Simulation summary

β-BaZrF6 by r2SCAN → mean atomic volume 15.0 Å³/atom; vs experiment: volume 15.02 Å³/atom (293 K, diffraction)
Zr2N2Se in P63/mmc, -0.5% biaxial strain in the (0001) plane by PET-OMAD-S+D3(BJ) (machine-learned potential) → mean atomic volume 14.5 Å³/atom
WNb2Al9 in Fmmm by PET-MAD-S 1.6 (machine-learned potential) → mean atomic volume 15.4 Å³/atom
Cu4ZrS4 in I-42m by HSE06 → mean atomic volume 18.9 Å³/atom
RuRh2In in Fm-3m by LDA → mean atomic volume 14.8 Å³/atom
TaNbO2Br4I2 in Cm, -0.8% uniaxial strain along [001] by SevenNet-0+D3(BJ) (machine-learned potential) → mean atomic volume 27.4 Å³/atom
Na4BaP2 in R-3m by r²SCAN+SOC → mean atomic volume 25.3 Å³/atom
Ru2IrSi3 in P4/mmm by MACE-MPA-0 (machine-learned potential) → mean atomic volume 12.8 Å³/atom
chalcopyrite AgGaS2 in I-42d, +3% biaxial strain in the (110) plane by HSE06 → mean atomic volume 22.5 Å³/atom; vs experiment: unstrained AgGaS2 (I-42d): volume 21.30 Å³/atom (diffraction)
SnSiS2Se2 in C2 by r2SCAN → mean atomic volume 27.5 Å³/atom
rock-salt ZrC in Fm-3m, -1% uniaxial strain along [111] by SG4 → mean atomic volume 12.6 Å³/atom; vs experiment: unstrained ZrC (Fm-3m): volume 12.98 Å³/atom (298 K, diffraction)
Cr2Fe in P-3m1, at 2.5 GPa by SevenNet-l3i5 (machine-learned potential) → mean atomic volume 11.2 Å³/atom
Zr4V4Al3Ga in Amm2 by HSE12+SOC → mean atomic volume 17.3 Å³/atom
CaMg2Al2Se6 in P1 by HSE06 → mean atomic volume 28.2 Å³/atom
GaAl2N3 in I4/mmm, at 20 GPa by PET-MAD-S 1.6 (machine-learned potential) → mean atomic volume 8.1 Å³/atom
Cd3Hg3Se5Te in P3m1, -1.5% biaxial strain in the (10-10) plane by r2SCAN → mean atomic volume 29.8 Å³/atom